Calculated properties

Compound & Symmetry & System & Functional & Remark & Result & measured \\
\hline
Pb6CdZnSe8 & P2/m & - & PET-OMAD-S (machine-learned potential) & - & shear modulus (Hill average) 16.84 GPa; Young's modulus (Hill average) 45.65 GPa & - \\
monoclinic In₂ScYN₄ & Cm & +1.5% shear deformation between [001] and [010] & vdW-DF-cx & doubtful & hole mass (harmonic mean over directions) 0.564 m_e & - \\
Al2PAs & P3m1 & - & DFT (PBEsol) & doubtful: it includes the strain energy of another functional's geometry & energy of formation -0.49 eV per atom & - \\
tetragonal ordered Ge₀.₂₅Si₀.₇₅ & P4̄m2 & (100) plane strained biaxially by +1% & Tersoff (force field) & without LO-TO splitting & top optical phonon 512 cm⁻¹ & Ge0.25Si0.75 (diamond-type random alloy, Fd-3m): highest zone-centre phonon 502 cm⁻¹ (film, 300 K, Raman scattering) \\